Formula; Space group; Case; Functional; Volume [Å³/atom]; measured
GeBi4Te7; P-3m1, no. 164; -0.75% uniaxial strain along [1-100]; rVV10; 34.7; -
ilmenite-type MgSnO3; R-3, no. 148; -; rigid-ion Morse (force field); 11.5; -
InGaAlSb3; P3m1, no. 156; -; DFT (PBEsol); 30.8; -
MnFe2Pt4Ni5; Pmmm, no. 47; -; DFT (PBEsol); 12.4; -
ZrSi4C3Ge2; R3m, no. 160; at 8 GPa; PET-OMat-S (machine-learned potential); 14.4; -
HfSnO4; Pmma, no. 51; -1.5% biaxial strain in the (100) plane; r2SCAN meta-GGA; 19.9; -
4H-Ag; P63/mmc; -0.75% uniaxial strain along [1-100]; SCC-DFTB (tight binding); 19.3; unstrained Ag (P63/mmc): volume 18.04 Å³/atom (diffraction)
spinel CoCr2O4; -; -0.8% biaxial strain in the (001) plane; MACE-MPA-0 (machine-learned potential); 10.7; unstrained CoCr2O4 (Fd-3m): volume 10.34 Å³/atom (diffraction)
hexagonal-diamond Ge; P63/mmc; -; GFN1-xTB (tight binding); 24.4; Ge (Fd-3m): volume 22.63 Å³/atom (diffraction)
Sc6AlInN8; P2/m, no. 10; -1% uniaxial strain along [010]; DFT (PBE); 11.3; -
FeNbS2Te2; P-6m2, no. 187; -; rev-vdW-DF2; 20.9; -
Sr2Zr2OSe5; Amm2, no. 38; -; SevenNet-l3i5+D3(BJ) (machine-learned potential); 25.1; -
In2AlN3; P3m1, no. 156; -; DFT (PBEsol); 13.8; -
MnRh6Co; P-6m2, no. 187; -; DFT (PBE); 13.6; -
InAlAsSb; Pmm2; -; PBE+D3; 29.2; -
A15 V3Ge; Pm-3n, no. 223; -; DFT (PBE); 13.6; volume 13.55 Å³/atom (diffraction)